Simulation summary

Q: What does MACE-MPA-0+D3(BJ) (machine-learned potential) give for SnZrTiS$_6$ (Cm) (+1.6% biaxial strain in the (001) plane)?
A: The energy relative to the unstrained cell is 3.417 meV/atom and the mean in-plane stress, positive in tension is 1.565 GPa.

Task: estimate the SevenNet-l3i5 (machine-learned potential) result for B$_5$N$_4$Sb (I-4m2).
Answer: formation energy -0.58 eV per atom

Task: estimate the mTASK result for MgRaPH (P3m1) (on the lattice of RaMgAsH).
Answer: theoretical band gap 3.66 eV

Task: estimate the AM05+SOC result for NiNb (P4/mmm).
Answer: density of states within about 0.2 eV of the Fermi level 0.940 states/eV per atom

Q: What does HSE06 give for CuSc$_4$Mg$_3$ (P4/mmm)?
A: The theoretical band gap is 0.00 eV.

Q: What does r2SCAN give for BaAg$_2$GeCl$_6$ (R3)?
A: The static dielectric constant is 14.3.

Task: estimate the r2SCAN result for SnCN$_2$ (P6$_3$/mmc).
Answer: theoretical band gap 0.00 eV

Task: estimate the SevenNet-l3i5 (machine-learned potential) result for Sn$_4$PbMgSe$_6$ (P2/m) (+3.6% shear strain between [001] and [010]) (remark: without LO-TO splitting).
Answer: highest zone-center phonon frequency 199 cm⁻¹

Task: estimate the HSE06 result for EuAgTeF (P4/nmm) (on the lattice of EuAgSeF).
Answer: theoretical band gap 2.09 eV

Task: estimate the OFR2 result for Ba$_4$GeP (P4/mmm) (+3.6% shear strain between [110] and [001]).
Answer: density of states within about 0.2 eV of the Fermi level 0.670 states/eV per atom, energy relative to the unstrained cell 0.472 meV/atom and shear stress 0.246 GPa

Task: estimate the GW (G0W0@HSE06) result for PtGeS (Pca2$_1$).
Answer: theoretical band gap 1.74 eV

Task: estimate the r2SCAN+SOC result for Be2Zn2TeS3 (Pm).
Answer: theoretical band gap 2.27 eV

Q: What does PET-OMAD-S (machine-learned potential) give for MoSi$_5$C$_6$ (P3m1)?
A: The bulk modulus is 214 GPa.

Task: estimate the r2SCAN result for SnPb$_2$CaTe$_4$ (P2/m) (remark: doubtful).
Answer: hole mass (harmonic mean over directions) 0.092 m_e

Task: estimate the r2SCAN result for AlScIn$_2$O$_6$ (R-3).
Answer: mean electron effective mass 0.35 electron masses

Task: estimate the SOGGA result for Mg$_3$BAsO$_3$ (P6$_3$/mmc).
Answer: mean electron effective mass 0.10 electron masses

Task: estimate the PET-OMAD-S (machine-learned potential) result for Al$_4$InP$_5$ (I-4).
Answer: elastic constant C44 51.35 GPa, Poisson's ratio (Hill average) 0.289, Vickers hardness (empirical estimate) 5.880 GPa, longitudinal speed of sound in a polycrystal 6.676 km/s, transverse speed of sound in a polycrystal 3.639 km/s and elastic Debye temperature 435.8 K

Q: What does PBEsol give for Lu2In3Ga3N8 (P3m1) (on the lattice of Sc2In3Ga3N8)?
A: The lowest optical phonon at the zone centre (negative if imaginary) is 30.16 cm⁻¹.

Task: estimate the HSE06 result for Zn$_3$CdSe$_4$ (P-4m2) (+1.5% biaxial strain in the (110) plane, other dimensions held).
Answer: theoretical band gap 1.86 eV
In experiments on Zn3CdSe4 (alloy, F-43m), the band gap is 2.46 eV (film, 15 K, photoluminescence).

Task: estimate the PET-OMAD-S (machine-learned potential) result for AgZr2Al (P4/mmm).
Answer: elastic constant C44 69.35 GPa, Poisson's ratio (Hill average) 0.305, longitudinal speed of sound in a polycrystal 4.809 km/s, transverse speed of sound in a polycrystal 2.545 km/s and elastic Debye temperature 318.3 K

Task: estimate the PBEsol result for SnSc$_2$P (Cmcm).
Answer: elastic Debye temperature 383.9 K

Q: What does PBEsol give for Au$_2$FeSb (I4/mmm) (remark: not the ground state)?
A: The volume is 17.3 Å³ per atom.

Task: estimate the HSE06 result for CoV$_3$Ta$_2$ (R-3m) (remark: without LO-TO splitting).
Answer: highest zone-center phonon frequency 371 cm⁻¹

Task: estimate the HSE06 result for HgLi$_2$SiSe$_2$Te$_2$ (Fmm2).
Answer: theoretical band gap 1.36 eV